DFT results

According to r2SCAN meta-GGA, PdAuAg6 intermetallic (space group P4/mmm, tetragonal) (-2.4% biaxial strain in the (001) plane, other dimensions held) has a density of states within about 0.2 eV of the Fermi level of 0.203 states/eV per atom, an energy relative to the unstrained cell of 16.71 meV/atom and a mean in-plane stress, positive in tension of -7.061 GPa.
At the DFT (PBE) level, TiNb3Ru6Al2 intermetallic (space group P-3m1, trigonal) (remark: doubtful) shows a density of states within about 0.4 eV of the Fermi level of 0.317 states/eV per atom.
According to DFT-LDA, sodium oxide (Na2O) (space group P6_3/mmc, hexagonal) (at 0.5 GPa) has a theoretical smallest direct gap of 1.456 eV.
At the PET-OMat-S (machine-learned potential) level, IrAuZn2Ge2 (space group R3m) (remark: without LO-TO splitting) shows a top optical phonon of 184 cm⁻¹.
According to BLYP, zirconium hafnium nitride (ZrHf4N5) (space group R-3m, rhombohedral) has a volume of 12.2 Å³ per atom.
At the MS2 level, antifluorite Li2S (space group Fm-3m) (-1% biaxial strain in the (001) plane) shows a theoretical band gap of 3.82 eV.
At the DFT (PBEsol) level, titanium manganese oxide (TiMnO4) (space group Pmn2_1, orthorhombic) (remark: not the ground state) shows a volume of 10.5 Å³ per atom.
At the DFT (PBEsol) level, SnZrSi2O8 (space group P3m1, trigonal) shows a density of 2.454 g/cm³, a mean distance to the nearest neighbour of 1.736 Å, a lattice constant a of 5.524 Å, a lattice constant c of 10.09 Å and a mean distance from the Zr site to its 4 nearest neighbours of 1.911 Å.
At the GW (G0W0@PBE) level, Tl2Na2PBr (space group P4mm, tetragonal) (on the lattice of Cs2Na2PBr) shows a theoretical band gap of 0.87 eV.
At the DFT (PBEsol) level, GaAl2PAs2 (space group P3m1) (-1% biaxial strain in the (0001) plane) shows a static permittivity of 12.1.
As measured, GeO2 (rutile, P42/mnm) has a band gap of 4.6 eV. According to TPSS, ideal beta-cristobalite germanium dioxide has a theoretical band gap of 3.06 eV.
At the PET-OMat-S (machine-learned potential) level, Co2NiPt intermetallic (space group I4/mmm, tetragonal) shows an elastic constant C44 of 118.5 GPa, a Poisson's ratio (Hill average) of 0.261, a longitudinal speed of sound in a polycrystal of 4.795 km/s, a transverse speed of sound in a polycrystal of 2.728 km/s and an elastic Debye temperature of 392.6 K.
According to DFT (PBEsol), ZnS2 (space group Pa-3) has a volume of 16.9 Å³ per atom.
In experiments on NbC (Fm-3m), the shear modulus is 198 GPa (room-temperature experiment of Brown et al. 1966), the Young's modulus is 580 GPa, the C11 is 620 GPa (rock salt, single crystal) and the C12 is 200 GPa (rock salt, single crystal). According to DFT (PBEsol), rock-salt NbC (space group Fm-3m) has a density of states within about 0.2 eV of the Fermi level of 0.368 states/eV per atom, a mean Fermi velocity of 8.033 10⁵ m/s, a shear modulus (Hill average) of 214.6 GPa, a Young's modulus (Hill average) of 526.4 GPa, an elastic constant C11 of 706.1 GPa and an elastic constant C12 of 127.9 GPa.
At the GFN1-xTB (tight binding) level, TiPt2Se6 (space group P-3m1) (-2.4% biaxial strain in the (0001) plane) shows a density of states within about 0.2 eV of the Fermi level of 0.931 states/eV per atom, an energy relative to the unstrained cell of 6.455 meV/atom and a mean in-plane stress, positive in tension of -2.159 GPa.
At the HSE06@PBE level, mercury zinc telluride (HgZn5Te6) (space group Cm, monoclinic) (-1% biaxial strain in the (100) plane) shows a theoretical band gap of 1.67 eV.
At the DFT (PBEsol) level, sodium lanthanum zirconium oxide (NaLaZr2O6) (space group Fm-3m, cubic) (remark: doubtful) shows a hole mass (harmonic mean over directions) of 1.390 m_e.
At the rev-vdW-DF2 level, tin magnesium oxide (Sn5MgO6) (space group P4mm, tetragonal) shows a hole mass (harmonic mean over directions) of 1.321 m_e.
Experimentally, NaNO3 (R-3c) has a highest zone-centre phonon of 1384 cm⁻¹ (powder, film, micro-Raman). At the DFT-LDA level, sodium nitrate (NaNO3) (space group R32, rhombohedral) (+6.75% shear strain between [1-100] and [0001]) (remark: without LO-TO splitting) shows a top optical phonon of 1396 cm⁻¹.
According to DFT-LDA, wurtzite SiGe has a volume of 20.8 Å³ per atom.
According to DFT (PBE), Mn3S2Te (space group P3m1, trigonal) (remark: not the ground state) has a density of states within about 0.2 eV of the Fermi level of 0.460 states/eV per atom, a spin polarisation near the Fermi level of -53.79 % and a largest spin moment on one atom of 4.202 μB.
According to PBE+D3(BJ), molybdenum vanadium sulfide (Mo3VS8) (space group P-6m2, hexagonal) (-1.5% biaxial strain in the (0001) plane) has a density of states within about 0.4 eV of the Fermi level of 0.170 states/eV per atom, a spin polarisation near the Fermi level of -16.75 %, a largest spin moment on one atom of 0.657 μB, an energy relative to the unstrained cell of 6.879 meV/atom and a mean in-plane stress, positive in tension of -4.247 GPa.
At the r2SCAN meta-GGA level, yttrium aluminum nitride (YAlN2) (space group P3m1, trigonal) shows an energy of formation of -1.43 eV per atom.
According to r2SCAN meta-GGA, SrBiNO2 (space group I4/mcm, tetragonal) (at 5 GPa) (remark: doubtful) has a density of states within about 0.2 eV of the Fermi level of 0.286 states/eV per atom.
At the rev-vdW-DF2 level, In2Al2N3Sb (space group P3m1, trigonal) (at 1 GPa) shows a density of states within about 0.2 eV of the Fermi level of 0.152 states/eV per atom.
At the rVV10 level, ZrHf2SSe5 (space group P3m1, trigonal) shows a volume of 25.3 Å³ per atom.
According to PET-MAD-S 1.6 (machine-learned potential), rocksalt lutetium monosulfide (space group Fm-3m, cubic) has a shear modulus (Hill average) of 53.83 GPa, a Young's modulus (Hill average) of 138.0 GPa, an elastic constant C11 of 266.0 GPa, an elastic constant C12 of 25.12 GPa and an elastic constant C44 of 29.24 GPa.
According to DFT (PBEsol), Al8C3Si3 (space group Cm, monoclinic) has a density of states within about 0.4 eV of the Fermi level of 0.202 states/eV per atom.
According to r2SCAN meta-GGA, GaBN2 (space group P3m1, trigonal) (remark: without LO-TO splitting) has a top optical phonon of 1056 cm⁻¹.
As measured, SbNbO4 (Pna21) has a volume of 13.47 Å³/atom (diffraction). According to r2SCAN meta-GGA, SbNbO4 (space group P2_1/c, monoclinic) (started as P-1) has a volume of 14.0 Å³ per atom.
According to DFT (PBEsol), InAlPAs (space group Pmm2, orthorhombic) has a lowest optical phonon at the zone centre (negative if imaginary) of 75.78 cm⁻¹.
According to MACE-MPA-0 (machine-learned potential), TiCd intermetallic (space group R-3m, rhombohedral) has an energy relative to the P4/nmm structure of 184.1 meV/atom.